Ti5W (P-62m) by r²SCAN → magnetisation 0.11 T, spin polarisation at Fermi level 11 %
Mg2CoV2O8 (Cmce) by r²SCAN+U → magnetisation 0.24 T
NiPt2Zn (Cmmm) by r²SCAN → magnetisation 0.24 T, spin polarisation at Fermi level -42 %
Ce8CrS17 (C2/m) by r²SCAN → magnetisation 0.079 T, spin polarisation at Fermi level 96 %
RbTi2Cl8 (P-1) by r²SCAN+U+rVV10 → magnetisation 0.037 T, spin polarisation at Fermi level 100 %
ThU4O10 (C2) by r²SCAN+U → magnetisation 0.45 T
Ag4BiF8 (R-3m) by r²SCAN → magnetisation 0.049 T, spin polarisation at Fermi level -100 %
TlPu2F8 (C2/m) by r²SCAN → magnetisation 0.61 T, spin polarisation at Fermi level 100 %
InCrSeF2 (P4/mmm) by r²SCAN → magnetisation 0.49 T, spin polarisation at Fermi level 52 %
K2ZnNp3O12 (C2/m) by r²SCAN → magnetisation 0.037 T
Co2NiPt (Pmma) by r²SCAN → magnetisation 1.21 T, spin polarisation at Fermi level -60 %
Rb2Cu(H2P2O7)2·2H2O (P-1) by r²SCAN → magnetisation 0.031 T
TlFeCrF6 (Cc) by r²SCAN+U → magnetisation 0.54 T
Zr4Co7Ge6 (Im-3m) by r²SCAN → magnetisation 0.047 T, spin polarisation at Fermi level 94 %
Fe2Pt4Cu3 (C2/m) by r²SCAN → magnetisation 0.74 T, spin polarisation at Fermi level -36 %
CeAl (Cmcm) by r²SCAN → magnetisation 0.26 T, spin polarisation at Fermi level 55 % [experiment: saturation moment per atom = 0.8 μB (in a saturating field, 2 K, magnetisation at 140 kOe)]